| Formula | Space group | System | Theory | Remark | Result | experimental value |
|---|---|---|---|---|---|---|
| Fe5NiGa2 | I4/mmm | - | vdW-DF-cx | - | density of states within about 0.2 eV of the Fermi energy 0.692 states/eV per atom; degree of spin polarisation around EF -53.07 %; highest spin moment of any atom 2.428 μ_B | - |
| RuY2Si2 | P4/mbm, tetragonal | - | DFT (PBEsol) | without LO-TO splitting | highest optical phonon frequency at Γ 396 cm⁻¹ | - |
| Ga2Mo3HfC2 | P3m1, trigonal | - | WC | - | computed bandgap energy 0.0 eV | - |
| VBaAsO6 | P312, trigonal | - | GW (G0W0@r²SCAN) | - | computed bandgap energy 3.2 eV | - |
| WO3 | P-421m | -0.75% biaxial strain in the (001) plane | DFT (PBEsol) | doubtful: the cell's symmetry or starting geometry may have kept it from a lower structure; without LO-TO splitting | highest optical phonon frequency at Γ 1033 cm⁻¹ | - |
| Au2BeSiSe4 | I-42m, tetragonal | - | r2SCAN meta-GGA | - | maximum zone-centre phonon frequency ω_max of the modelled cell 497.2 cm⁻¹ | - |
| GeO2 (germanium dioxide) | P-3m1, trigonal | - | HSE06+D3(BJ) | - | computed lowest direct bandgap 5.508 eV | GeO2 (rutile, P42/mnm): band gap 4.68 eV (10 K, optical absorption) |
| ordered ZnS0.25Se0.75 | Cm, monoclinic | - | HSE06 hybrid DFT | - | computed lowest direct bandgap 2.564 eV | - |
| Ag8Ni | I4/mmm, tetragonal | - | DFT (PBEsol) | - | density of states within about 0.2 eV of the Fermi energy 0.335 states/eV per atom | - |
| Eu4Sb2O | I4/mmm, tetragonal | - | DFT (PBEsol) | - | lattice constant a 4.772 Å; lattice constant c 16.52 Å; mass per unit volume 7.660 g/cm³; mean NN distance 2.729 Å | a = 4.919, c = 17.124 Å |
| W2Ta | Cmmm, orthorhombic | - | WC | doubtful: it includes the strain energy of another functional's geometry | ΔEf -0.1 eV per atom | - |
| HfTaSnSe6 | P3m1 | - | HSE06+D3(BJ) | - | ΔEf -0.9 eV per atom | - |
| ordered Sc0.6Ga0.2Al0.2N | R3m, rhombohedral | +3% uniaxial strain along [0001] | HSE06 hybrid DFT | - | computed lowest direct bandgap 3.549 eV | - |
| Li2HgSnSeTe3 | Cm | +1.6% uniaxial strain along [010] | HSE06 hybrid DFT | - | longest Se bond length in the first coordination shell 2.762 Å; avg. transverse strain εT -0.508 % | - |
| HfCaGeO5 | C2/c, monoclinic | +2% biaxial strain in the (001) plane | r2SCAN meta-GGA | - | V/N 14 Å3/atom | - |
| Hf2ZrVZn2Ga2 | C222 | - | WC | - | density of states within about 0.4 eV of the Fermi energy 0.699 states/eV per atom | - |
| ordered Hf0.5Zr1.5N | Amm2, orthorhombic | - | DFT (PBEsol) | - | ΔEf -1.4 eV per atom | - |
| GaCuTi4N2 | P-6m2, hexagonal | - | r²SCAN+D3(BJ)-ATM+SOC | - | density of states within about 0.2 eV of the Fermi energy 0.506 states/eV per atom | - |
| AlNbHf2C4 | Pmmm, orthorhombic | - | DFT (PBEsol) | - | ΔEf -0.5 eV per atom | - |
| δ-Al3Ni2 | - | - | r2SCAN meta-GGA | - | density of states within about 0.2 eV of the Fermi energy 0.236 states/eV per atom | - |
| C15b Laves phase Ni4MgCa | - | - | r2SCAN meta-GGA | - | ΔEf -0.1 eV per atom | - |
| Zn2CuBa | R3m, rhombohedral | - | HISS | - | density of states within about 0.2 eV of the Fermi energy 0.453 states/eV per atom; ⟨vF⟩ 6.766 10⁵ m/s | - |
| Ni3PdSi4 | Amm2, orthorhombic | - | HSE06 hybrid DFT | - | density of states within about 0.2 eV of the Fermi energy 0.199 states/eV per atom | - |
| Pd2In2AuSb | R-3m, rhombohedral | - | DFT (PBEsol) | - | ρλ along the c-axis 15.11 10⁻¹⁶ Ω m² | - |